compound & space group & theory & average volume per atom [Å3/atom] & lab value \\
\hline
NaBaBiCl$_6$ & P312, No. 149 & r2SCAN+rVV10 & 31.1 & - \\
Fe$_2$MnSi & P4/mmm, No. 123 & r2SCAN & 11.6 & Fe2MnSi (Fm-3m): volume = 10.92 Å³/atom (diffraction) \\
La$_2$MgTl & Fm$\bar{3}$m, No. 225 & r2SCAN & 31.4 & - \\
LiZrCu$_4$ & F$\bar{4}$3m, No. 216 & r2SCAN & 13.8 & - \\
Rb$_3$BAs$_2$ & C2/c, No. 15 & r2SCAN+rVV10 & 33.9 & volume = 34.62 Å³/atom (diffraction) \\
RbBeSb & C2/m & HSE06 & 31.8 & - \\
zirconium diarsenide (ZrAs$_2$) & I4/mmm, No. 139 & r2SCAN & 19.4 & ZrAs2 (Pnma): volume = 18.87 Å³/atom (diffraction) \\
double perovskite La$_2$ZnPtO$_6$ & - & r2SCAN & 12.6 & - \\
CuHg$_4$ & Im$\bar{3}$m, No. 229 & r2SCAN & 23.6 & - \\
Na$_2$SnSe$_3$ & Cmc2$_1$, No. 36 & r2SCAN+rVV10 & 30.4 & - \\
CsK$_2$As$_7$P$_4$ & P1, No. 1 & r2SCAN & 31.9 & - \\
Y$_3$Sc$_3$ReTe$_2$ & P$\bar{6}$2m, No. 189 & PBE & 25.0 & - \\
NaPdH & P$\bar{6}$m2, No. 187 & r2SCAN & 13.4 & - \\
Li3AuSn & R3m & r2SCAN+rVV10 & 16.8 & - \\
F6 K1 Lu1 Rb2 & No. 14 & r2SCAN & 19.3 & - \\
NbO$_2$I & Ama2, No. 40 & r2SCAN+rVV10 & 19.3 & - \\
K$_3$CuI$_4$ & I$\bar{4}$3m, No. 217 & r2SCAN+rVV10 & 35.7 & - \\
Sn(OH)2 & C2/c & r2SCAN+rVV10 & 11.4 & - \\
KYTe2 & R-3m & r2SCAN+rVV10 & 35.0 & - \\
Cd$_2$SeBr$_2$ & P3m1, No. 156 & HSE06+D3 & 27.9 & - \\
LiPdCuH$_2$ & R3m, No. 160 & r2SCAN & 9.6 & - \\
BaHSI & P6$_3$mc, No. 186 & r2SCAN+rVV10 & 33.1 & - \\
double perovskite Ba$_2$ScSbO$_6$ & - & HSE06 & 13.8 & - \\
Pb$_3$SnSe$_3$I$_2$ & P3m1, No. 156 & r2SCAN+rVV10 & 32.5 & - \\